Crystal, Symmetry, Case, expt., Functional, Remark, Result
rhombohedral Ti4HfCN4, R3m, -2.25% biaxial strain in the (0001) plane, -, DFT (PBEsol), -, atomic volume 10 A^3/atom
cubic Mg3PH3, Pm-3m, -, -, GW (G0W0 from PBE), -, calculated lowest direct bandgap 3.778 eV
Fe2CoAu, P4/mmm, -, -, DFT (PBEsol), -, net magnetization 1.8 μB/atom
rhombohedral BaAg2Pb, R-3m, on the lattice of BaAg2Ga, -, DFT (PBE), -, DOS near EF (about ±0.2 eV) 0.403 states/eV per atom; average Fermi velocity 6.973 10⁵ m/s
WReS4, -, 2D form, -, DFT (PBE), -, vacuum work function 4.3 eV
Au4AsF, P-43m, -, -, PET-MAD-S 1.6 (machine-learned potential), -, atomic volume 24 A^3/atom
tetragonal WMoO6, P4cc, -, -, DFT (PBEsol), -, atomic volume 13 A^3/atom
wurtzite indium nitride, P6_3mc, -3% biaxial strain in the (10-10) plane, unstrained InN (P63mc): volume = 15.39 Å³/atom (diffraction), DFT (PBE), -, atomic volume 16 A^3/atom
monoclinic Sn3GeSe8, P2/m, +2% uniaxial strain along [100], -, MACE-MPA-0+D3(BJ) (machine-learned potential), -, strain energy Es 2.308 meV atom⁻¹; uniaxial tensile stress (negative in compression) 1.494 GPa
rhombohedral Sb2Se3, R-3m, -, -, DFT-LDA, -, lowest optical phonon frequency at Γ (imaginary shown as negative) 57.55 cm⁻¹
GeSi2N4, Pm, -3.6% biaxial strain in the (100) plane, -, GFN1-xTB (tight binding), -, atomic volume 11 A^3/atom
trigonal TaW2Mo2C5, P3m1, +4.5% shear strain between [0001] and [1-100], -, r2SCAN meta-GGA, -, nearest-neighbor distance averaged over all atoms 2.158 Å; minimum first-shell coordination distance d_min of Ta 2.193 Å; largest Ta–ligand distance in the first coordination shell 2.352 Å
trigonal GeSi5, P3m1, on the lattice of SnSi5, -, PET-OMat-S (machine-learned potential), -, C44 49.94 GPa; VRH Poisson's ratio 0.137; longitudinal wave speed cL in a polycrystal 7.089 km s⁻¹; aggregate shear-wave velocity VS 4.597 km s⁻¹; elastic-constant Debye temperature TD 530.4 K
tetragonal VHfZrNbO8, I-4, at 1.5 GPa, -, r2SCAN+D3(BJ), -, highest spin moment of any atom 1.488 μ_B
monoclinic Mg2ZnO3, C2/m, -0.75% biaxial strain in the (001) plane, -, DFT (PBE), -, cell length a 13.08 Å; unit-cell parameter b 3.008 Å; cell length c 6.072 Å; ρ 4.629 g/cc; nearest-neighbor distance averaged over all atoms 2.115 Å; minimum first-shell coordination distance d_min of O 2.107 Å
Mo2SSe3, -, "2D form, +1.6% biaxial strain in its plane", -, HSE06@PBE, doubtful, ionization energy 5.8 eV